Computed values

1T-hafnium disulfide in P-3m1 by r²SCAN+D3(BJ)-ATM -> static dielectric constant ε0 25.2; vs experiment: static permittivity 20.5 (CdI2 type, in the basal plane, 298 K, from oscillator fit to reflectance, infrared reflectance)
Al1 In1 O3 in R32, on the lattice of InGaO3 by DFT (PBE) -> static dielectric constant ε0 17.0
wurtzite zinc telluride in P63mc by RPBE+U -> static dielectric constant ε0 11.2; vs experiment: ZnTe (zincblende, F-43m): static permittivity 10.4
C2 Si1 Zr1 in R3m, on the lattice of TiSiC2 by DFT (PBEsol) (remark: doubtful) -> static dielectric constant ε0 21.2
ordered Hf0.5Zr0.5O2 in P-4m2, -0.8% biaxial strain in the (001) plane by DFT (PBEsol) -> static dielectric constant ε0 44.6; vs experiment: Hf0.5Zr0.5O2 (alloy, Pca21): static permittivity 33.66 (at 100 kHz, 12 nm ALD ferroelectric film between TiN electrodes, annealed at 500 °C, from butterfly-shaped voltage sweep, capacitance-voltage)
stannous fluoride in P41212, +2% biaxial strain in the (110) plane, other dimensions held by DFT (PBE) -> static dielectric constant ε0 13.1
Ga1 O3 Sc1 in Cm, on the lattice of ScAlO3 by DFT (r2SCAN) -> static dielectric constant ε0 15.2
magnesium silicon nitride in P3m1, +1% biaxial strain in the (0001) plane by DFT (PBE) -> static dielectric constant ε0 10.0; vs experiment: unstrained MgSiN2 (Pna21): static permittivity 9.5 (powder)